DFT results

Compound, Space group, Case, observed, Theory, Computed band gap [eV]
CaCuP, P6₃/mmc, -3% axial strain in the [0001] direction, "CaCuP (hexagonal, planar Cu-P sheets, P63/mmc): optical gap = 2.5 eV (film, optical transmission and reflection)", rev-vdW-DF2, 0.00
AsLi₂O₆Ta, P4/m, -, -, HSE, 2.14
1T-HfS2, P-3m1, -, "band gap = 2.02 eV (300 K, transmittance and thermoreflectance)", GW (G0W0 from PBE), 1.69
Al₂GaInN₄, Pm, -, -, HSE06@PBE, 2.72